Calculated properties

Within DFT-r2SCAN, WFeNi<sub>6</sub> (P4/mmm) is found to have a magnetization M of 0.7 μB per atom. Within DFT-r2SCAN, Sc<sub>3</sub>Ag<sub>3</sub>VTe<sub>8</sub> (R-3m) is found to have a magnetization M of 0.1 μB per atom. Within DFT (LDA), BaCr2O5 (Pmmn) (+4.5% uniaxial strain along [001], other dimensions held) is found to have a magnetization M of 0.0 μB per atom. Rb2MnH4 (I4/mmm) (on the lattice of Rb2MgH4) was studied in DFT-r2SCAN, where its magnetization M equals 0.7 μB per atom. Within DFT-PBEsol, Mn6FeGaN2 (Fm-3m) is found to have a magnetization M of 0.0 μB per atom. KUCuS<sub>3</sub> (Cmcm) (+1.5% uniaxial strain along [001]) was studied in DFT-r2SCAN, where its magnetization M equals 0.3 μB per atom. VFeCoGa (F-43m) (+0.8% uniaxial strain along [001]) was studied in DFT-PBEsol, where its magnetization M equals 0.2 μB per atom. CMn2 (C2/m) (spins up-down-up-down) was studied in DFT-PBEsol, where its magnetization M equals 0.0 μB per atom. Within DFT (LDA), PbMoF<sub>6</sub> (P312) (-3% uniaxial strain along [0001]) is found to have a magnetization M of 0.2 μB per atom. As measured, Ni0.5Pt0.5 (alloy, Fm-3m) has a saturation moment per atom of 0.22 μB (average moment per atom). NiPt (Amm2) was studied in DFT-PBEsol, where its magnetization M equals 0.5 μB per atom. Mn<sub>4</sub>C<sub>3</sub>O (Cmmm) was studied in DFT-PBEsol, where its magnetization M equals 1.1 μB per atom. MnPtZn<sub>2</sub> (I4/mmm) (at 3 GPa) was studied in vdW-DF, where its magnetization M equals 0.9 μB per atom.